| Formula | Space group | Case | Theory | Result | experiment |
|---|---|---|---|---|---|
| cubic TaC | - | +1.6% (001) biaxial strain | DFT (PBE) | density of states N(E) averaged over approximately EF ± 0.2 eV 0.332 states/eV per atom; mean carrier speed at the Fermi energy 9.212 10⁵ m/s; ΔE vs. the undeformed cell 12.61 meV per atom; average of the two in-plane principal stresses (tension taken as positive) 11.66 GPa; Drude plasma energy ħω_p averaged over directions 8.170 eV; ħω_p,ab 8.140 eV | unstrained TaC (Fm-3m): plasma energy = 7.9 eV (fit to optical phase data) |
| InAl2N3 | P3m1 | +1.5% (0001) biaxial strain | DFT (PBEsol) | G_VRH 84.11 GPa; Hill Young's modulus EH 214.4 GPa; elastic stiffness coefficient c11 285.8 GPa; elastic stiffness coefficient c12 91.46 GPa; elastic stiffness coefficient c13 80.52 GPa | - |